K2CuVSe4 (potassium copper vanadium selenide) (No. 70), (100) surface plane, 5.5 Å thick film / PBEsol / ionization potential 3.9 eV
AuGa5Te8 (gold gallium telluride) (No. 111), Te-site Bi (next to 1 Au and 2 Ga), Bi doping level: 6.25% / r2SCAN / lattice constant a 5.942 Å / lattice constant c 12.37 Å / change in volume per atom 0.132 %
Zr6CoSe2 (P31m), neutral Zr vacancy (14-fold site), 27-atom cell, from the pure elements / PBEsol / formation energy 2.5 eV
Y3AgIn5 (P31m), neutral H interstitial, 27-atom cell, from the pure elements / MACE-MPA-0 (machine-learned potential) / formation energy -0.2 eV
Y-Ga-Au compound Y2GaAu (No. 38) / HSE06 / volume 24 Å³ per atom
CsMnAs (cesium manganese arsenide) (No. 129), Mn-site Li, on 1 of 8 sublattice sites / PBEsol / mean distance from the doped site to its 4 nearest neighbours 2.519 Å
Y2Pt5Si2 (yttrium platinum silicide) (No. 123), neutral vacancy on the Y sublattice (12-fold site), 36-atom simulation cell / r2SCAN / mean outward shift of the defect site's first shell of neighbours -0.062 Å / largest shift of a host atom 0.071 Å
ScIn2Ga4AlAs8 (No. 6) / LDA (remark: doubtful: it includes the strain energy of another functional's geometry) / formation energy -0.3 eV per atom
Ag2Rh2Pt5 (Imm2) / r2SCAN / formation energy 0.1 eV per atom
Ba-Zn compound BaZn5 (No. 63) / AM05 / density of states within about 0.4 eV of the Fermi level 0.399 states/eV per atom
VTa2NbC4 (vanadium tantalum niobium carbide) (No. 160) / HSE06 (remark: doubtful: it includes the strain energy of another functional's geometry) / formation energy -0.7 eV per atom
Cs2GeClBr5 (No. 107), Ge-site Sn, on 1 of 4 sublattice sites / SCAN (remark: doubtful: it includes the strain energy of another functional's geometry) / substitution energy -1.3 eV
Lu-Cu-Al compound LuCuAl (No. 189) / PET-MAD-S 1.6 (machine-learned potential) / volume 18 Å³ per atom
Sr-Mg-Zn compound Sr2MgZn (No. 123), (110) surface plane, 11.0 Å thick film / r2SCAN+SOC / surface energy 0.5 J/m²
CaTl2I4 (calcium thallium iodide) (No. 12), (100) surface plane, 6.5 Å thick film / PBEsol / ionization potential 5.8 eV
RbNpCuS3 (rubidium neptunium copper sulfide) (No. 63) / HSE06 / net magnetic moment 0.5 μB per atom
TaWAu (P4/nmm) / OFR2 (remark: doubtful: it includes the strain energy of another functional's geometry) / formation energy 0.0 eV per atom
SbBO3, Sb-site P in a sheet, on 1 of 6 sublattice sites / BEEF-vdW (remark: doubtful: it includes the strain energy of another functional's geometry) / substitution energy -0.2 eV
Ge2Si5C (No. 156), Si-site Ga (site 3 of 5), on 1 of 20 sublattice sites / GFN1-xTB (tight binding) / density of states within about 0.4 eV of the Fermi level 0.197 states/eV per atom
Sr-Cu-Zn compound Sr2Cu2Zn (No. 71) / r2SCAN+SOC / density of states within about 0.2 eV of the Fermi level 0.477 states/eV per atom
wilkmanite (Ni3Se4) / PET-OMAD-S (machine-learned potential) / volume 16 Å³ per atom [experiment: volume = 16.79 Å³/atom (diffraction)]
Ba2Au (I4/mcm) / HISS / density of states within about 0.4 eV of the Fermi level 0.814 states/eV per atom
Sr2AuN (R3m) / optB88-vdW / mean electron effective mass 0.17 electron masses
CoAlCl6 (cobalt aluminum chloride), 2D sheet / HISS / ionization potential 9.2 eV
Gd2B3C2 (No. 65) / PBEsol / lattice constant a 3.383 Å / lattice constant b 13.65 Å / lattice constant c 3.665 Å / density 7.281 g/cm³ / mean distance to the nearest neighbour 1.777 Å / shortest distance between two atoms 1.441 Å
Sc-Ag-Au-Al compound Sc6Ag5AuAl6 (No. 143) / PBEsol / formation energy -0.5 eV per atom
Y-Sc-Pd-In compound YSc2Pd4In (No. 166) / PBEsol / density of states within about 0.4 eV of the Fermi level 0.591 states/eV per atom
ZrSn3S6Te2 (Cm), Cl substituting for S (site 2 of 4), 1 in 12 / TASK / density of states within about 0.4 eV of the Fermi level 0.205 states/eV per atom
CoTeBr (No. 12), 2D sheet, 5 layers thick / rVV10 / computed band gap 0.4 eV
YMnVSi2 (yttrium manganese vanadium silicide) (No. 119), neutral vacancy on the vanadium sublattice, 25-atom cell, chemical potentials of the pure elements / r2SCAN (remark: doubtful) / formation energy 1.6 eV
Ca-Tl compound CaTl3 (No. 221), (111) surface plane, 22.0 Å thick film / r2SCAN / mean distance to the nearest neighbour 3.356 Å / distance between the film's outermost nuclei 19.64 Å / shortest distance between two atoms 3.313 Å
RbCdIrCl6 (rubidium cadmium iridium chloride) (No. 149), (11-20) surface plane, 9.8 Å thick film / HSE06 / surface energy 0.3 J/m²